Simulation summary

formula; symmetry; system; functional; remark; result; measured
rhombohedral LiN3 (lithium azide); R-3m, no. 166; -; DFT (PBEsol); without LO-TO splitting; top optical phonon 2239 cm⁻¹; LiN3 (C2/m): highest zone-centre phonon 2092 cm⁻¹ (infrared-active asymmetric azide stretch)
tetragonal Al4CuNi5; P4/mmm, no. 123; -; r2SCAN meta-GGA; -; "resistivity from phonons at 300 K (in the basal plane) 5.823 μΩ cm; resistivity from phonons at 300 K (along c) 8.649 μΩ cm; electron-phonon coupling constant λ 0.205; electrons' mean free path at 300 K 17.84 nm"; -
SrPbO3; R-3; -; HSE06 hybrid DFT; -; volume 15.8 Å³ per atom; SrPbO3 (Pnma): volume 14.54 Å³/atom (diffraction)
orthorhombic ordered ZrTa0.5Nb0.5Ge; Immm, no. 71; -; DFT-LDA; -; density of states within about 0.2 eV of the Fermi level 0.457 states/eV per atom; -
rhombohedral Zn3Ni3Ge; R-3m, no. 166; -; PET-OMat-S (machine-learned potential); -; volume 13.5 Å³ per atom; -
wurtzite aluminium phosphide; -; +2% biaxial strain in the (0001) plane; DFT (PBEsol); -; "energy relative to the unstrained cell 9.336 meV/atom; mean in-plane stress, positive in tension 3.571 GPa"; -
monoclinic ordered CoPSe0.5S0.5; P21, no. 4; -; r2SCAN meta-GGA; doubtful: two programs disagree under PBEsol; mean electron mass 3.44 electron masses; -
rhombohedral Rh2BaAs; R-3m, no. 166; -; HSE06 hybrid DFT; -; bulk modulus 80 GPa; -
monoclinic SnPdS4; C2/m, no. 12; -; rVV10; without LO-TO splitting; top optical phonon 313 cm⁻¹; -
tetragonal Mo2Ta; P4/mmm, no. 123; -; HSE06 hybrid DFT; -; density of states within about 0.4 eV of the Fermi level 0.443 states/eV per atom; -
2H-tungsten disulphide; P63/mmc, no. 194; -4.5% uniaxial strain along [1-100], other dimensions held; PET-OMAD-S+D3(BJ) (machine-learned potential); -; "energy relative to the unstrained cell 30.19 meV/atom; uniaxial stress, positive in tension -13.62 GPa"; -
tetragonal SnSc2Mg; P4/mmm, no. 123; -; r2SCAN meta-GGA; -; energy of formation -0.46 eV per atom; -